{"formula": "orthorhombic ordered AlTa0.5Nb0.5O4", "sg": "Immm", "xc": "HISS+SOC", "calculated direct gap E_g,dir [eV]": 4.093}
{"formula": "trigonal In3Al3PAs5", "sg": "P3m1", "xc": "MACE-MPA-0 (machine-learned potential)", "lowest optical phonon frequency at Γ (imaginary shown as negative) [1/cm]": 32.14}
{"formula": "monoclinic Ga2SbB2P5", "sg": "Cm", "case": "using the Ga2AlB2P5 cell parameters", "xc": "r2SCAN meta-GGA", "remark": "without LO-TO splitting", "ω_max(Γ) [1/cm]": 722}
{"formula": "epsilon-dititanium nitride", "sg": "P4_2/mnm", "experiment": "volume = 12.37 Å³/atom (diffraction)", "xc": "DFT (PBEsol)", "cell volume per atom [Å³ per atom]": 12.0}
{"formula": "tetragonal W2IrCu", "sg": "I4/mmm", "xc": "DFT-LDA", "cell volume per atom [Å³ per atom]": 14.0}
{"formula": "cubic LaAgZn2", "sg": "F-43m", "case": "using the ScAgZn2 cell parameters", "xc": "r2SCAN meta-GGA", "DOS near E_F (about ±0.2 eV) [states/eV per atom]": 0.282, "average band velocity magnitude at E_F [10⁵ m/s]": 5.755, "direction-averaged Drude plasma frequency [eV]": 3.906, "product of resistivity and electron mean free path, averaged over directions [10⁻¹⁶ Ω m²]": 21.35}
{"formula": "Rb2ZrI6", "sg": "Fm-3m", "xc": "DFT (PBEsol)", "incompressibility [GPa]": 12}
{"formula": "trigonal Sb2AlP2As", "sg": "P-3m1", "xc": "DFT (PBEsol)", "cell volume per atom [Å³ per atom]": 20.4}
{"formula": "MoCuZn", "sg": "P4mm", "case": "on the lattice of MoIrZn", "xc": "AM05", "calculated bandgap energy [eV]": 0.00}
{"formula": "orthorhombic ordered Sc0.5In0.5N", "sg": "Pmmn", "xc": "r2SCAN meta-GGA", "lowest optical phonon frequency at Γ (imaginary shown as negative) [1/cm]": 117.5, "average κ_L at 300 K [W/(m·K)]": 12.70, "average κ_L at 300 K (isotopically pure) [W/(m·K)]": 12.71}
{"formula": "monoclinic BaBeGeO4", "sg": "Cm", "case": "using the BaBeSiO4 cell parameters", "xc": "r2SCAN meta-GGA", "calculated bandgap energy [eV]": 4.84}
{"formula": "monoclinic BaPbS2", "sg": "Pm", "xc": "DFT (PBEsol)", "hole effective mass (harmonic mean over directions) [m0]": 0.367, "VRH shear modulus G [GPa]": 16.53, "Young's modulus (Voigt–Reuss–Hill average) [GPa]": 43.37, "ν_H": 0.312, "longitudinal wave speed c_L in a polycrystal [km s⁻¹]": 3.233}
{"formula": "monoclinic Rb2YScSe4", "sg": "P2/m", "case": "uniaxially strained by +2.4% along [001]", "xc": "HSE06 hybrid DFT", "calculated bandgap energy [eV]": 2.49}
{"formula": "Pb3Cd2S2Se3", "sg": "R3m", "xc": "DFT (PBEsol)", "remark": "doubtful", "effective mass of electrons [m0]": 0.15}
{"formula": "Li2ZnSiS2Te2", "sg": "C2", "xc": "vdW-DF-C09", "calculated bandgap energy [eV]": 1.83}
{"formula": "monoclinic B4N2AsP", "sg": "Pm", "xc": "HSE06 hybrid DFT", "remark": "without LO-TO splitting", "ω_max(Γ) [1/cm]": 1044}
{"formula": "cubic rubidium magnesium trichloride (RbMgCl3)", "sg": "Pm-3m", "case": "biaxial ε_∥ = -1%, (110) plane", "xc": "WC", "E(ε) − E(0) [meV atom⁻¹]": 1.056, "half-trace of the in-plane stress tensor (compression negative) [GPa]": -0.701}
{"formula": "monoclinic Ca2La2O2S3", "sg": "C2/m", "xc": "MGGAC", "effective mass of electrons [m0]": 0.95}
{"formula": "tetragonal Zr2PdCu2", "sg": "I4/mmm", "xc": "r2SCAN meta-GGA", "remark": "without LO-TO splitting", "ω_max(Γ) [1/cm]": 198}
{"formula": "trigonal RbK3SeSO6", "sg": "P3m1", "xc": "HSE06 hybrid DFT", "remark": "doubtful: it includes the strain energy of another functional's geometry", "mixing enthalpy with respect to P3m1 K4SeSO6 and P3m1 Rb4SeSO6 [meV atom⁻¹]": 20.39}
{"formula": "LiTlZrF6", "sg": "P312", "case": "-3% biaxial strain in the (0001) plane", "xc": "MACE-MPA-0 (machine-learned potential)", "E(ε) − E(0) [meV atom⁻¹]": 5.761, "half-trace of the in-plane stress tensor (compression negative) [GPa]": -1.740}
{"formula": "NiPt", "sg": "C2/m", "experiment": "Pt0.5Ni0.5 (alloy, disordered fcc, Fm-3m): band gap = 0 eV (a metal, no gap)", "xc": "HSE06 hybrid DFT", "calculated bandgap energy [eV]": 0.00}
{"formula": "In2Al3As3Bi2", "sg": "Imm2", "xc": "PBEsol+SOC", "DOS near E_F (about ±0.2 eV) [states/eV per atom]": 0.025}
{"formula": "zinc-blende MgSe", "sg": "F-43m", "case": "+1.2% biaxial strain in the (111) plane", "xc": "r2SCAN meta-GGA", "total (electronic + ionic) dielectric constant": 6.8}
{"formula": "orthorhombic strontium dioxide (SrO2)", "sg": "Immm", "experiment": "SrO2 (tetragonal, I4/mmm): formation enthalpy = -633.5 kJ/mol (298 K)", "xc": "r2SCAN+D3(BJ)-ATM", "E_form [eV atom⁻¹]": -2.12}
{"formula": "hexagonal TiAl2", "sg": "P6/mmm", "xc": "HSE06 hybrid DFT", "calculated bandgap energy [eV]": 0.00}
{"formula": "Na2InGaH4", "sg": "Amm2", "case": "+2.4% uniaxial strain along [001]", "xc": "QSGW", "calculated direct gap E_g,dir [eV]": 2.273}
{"formula": "rhombohedral Hg5Sn3Se8", "sg": "R-3m", "xc": "HSE06 hybrid DFT", "calculated bandgap energy [eV]": 0.00}
{"formula": "orthorhombic MnCo2Pb3", "sg": "Cmmm", "case": "using the MnCo2Sn3 cell parameters", "xc": "r2SCAN+rVV10", "calculated bandgap energy [eV]": 0.00}
{"formula": "CrNiF6", "sg": "R-3", "xc": "r2SCAN meta-GGA", "magnetic moment [μ_B/atom]": 0.00}
{"formula": "orthorhombic SrAlGaTe4", "sg": "I222", "xc": "DFT (PBEsol)", "longitudinal wave speed c_L in a polycrystal [km s⁻¹]": 3.152, "transverse acoustic velocity v_T in polycrystalline form [km s⁻¹]": 1.836, "Debye temperature (elastic) [K]": 191.5}
{"formula": "rhombohedral MgMoCl6", "sg": "R-3", "xc": "DFT (PBEsol)", "DOS near E_F (about ±0.2 eV) [states/eV per atom]": 0.555, "spin polarisation of the electronic states near the Fermi level [%]": 100, "VRH shear modulus G [GPa]": 20.11, "Young's modulus (Voigt–Reuss–Hill average) [GPa]": 48.74, "C11 [GPa]": 48.71, "C12 [GPa]": 9.43}